Calculated properties

According to PBEsol, ZrSiC2 (#186) (biaxial ε∥ = +3%, (0001) plane) has a computed minimum vertical band gap of 0.973 eV. According to revPBE+D3(BJ), B2 MgAu (Pm-3m) (+3% biaxial strain in the (111) plane) has a mean atomic volume of 17.5 Å3/atom. In the lab, unstrained MgAu (Pm-3m) shows a volume of 17.48 Å³/atom (diffraction). At the LDA (VWN) level, Zn3Bi2 (#224) shows a computed energy gap of 0.00 eV. At the r²SCAN level, WRu3O8 (#10) shows a shortest O–neighbor distance in the first coordination shell of 1.897 Å and a distance from oxygen to the furthest atom in its first coordination sphere of 2.077 Å. According to PBEsol, Sr2HfMnO6 (#123) (biaxial ε∥ = -1.2%, (001) plane) (remark: not the ground state) has a total magnetic moment per atom of 0.30 μB per atom. According to MACE-MPA-0 (machine-learned potential), CsLuHf2O6 (Pmm2) has an E_f of -3.33 eV per atom. According to r²SCAN, MoSiO4 (#65) has a total magnetic moment per atom of 0.00 μB per atom. According to PBEsol, Ti2CO (R-3m) has a mean atomic volume of 9.8 Å3/atom. According to rigid-ion Morse (force field), GeSi3O8 (#65) (-1.5% uniaxial strain parallel to [010]) has a mean atomic volume of 8.5 Å3/atom. At the r²SCAN level, In2GaAlO6 (#8) shows an E_f of -2.15 eV per atom. According to PW91, titanium orthosilicate (TiSiO4) (#216) has a computed energy gap of 4.02 eV. According to PBE, tetragonal Nb5Ge3 (biaxial ε∥ = -4.5%, (110) plane) has a lattice constant a of 6.678 Å, a c lattice constant of 11.52 Å, a volumetric mass density of 8.855 g/cm³, a ⟨dNN⟩ of 2.581 Å, a shortest Ge–neighbor distance in the first coordination shell of 2.485 Å and a distance from germanium to the furthest atom in its first coordination sphere of 2.879 Å. In the lab, unstrained Nb5Ge3 (W5Si3 type, I4/mcm) shows a = 10.14, c = 5.15 Å and a density of 8.55 g/cm³ (X-ray density). According to PBEsol, kyawthuite (bismuth antimonate) has a lowest optical-branch frequency at the BZ center (negative for an imaginary mode) of 56.32 cm^-1, a relative permittivity εr (electronic contribution, averaged over directions) of 5.579 and an orientationally averaged refractive index in the long-wavelength limit of 2.362. According to PBE, Sc4InAl2N7 (R3m) (+1.5% uniaxial strain along [1-100]) has an average Poisson strain of -0.343 %. According to GW (G0W0@PBE), Hf2ZrTiS8 (P2/m) (+4.5% uniaxial strain along [010], other dimensions held) has a computed energy gap of 1.30 eV. At the PBEsol level, YHfFe4 (#216) (without spin polarization) shows a mean atomic volume of 13.7 Å3/atom.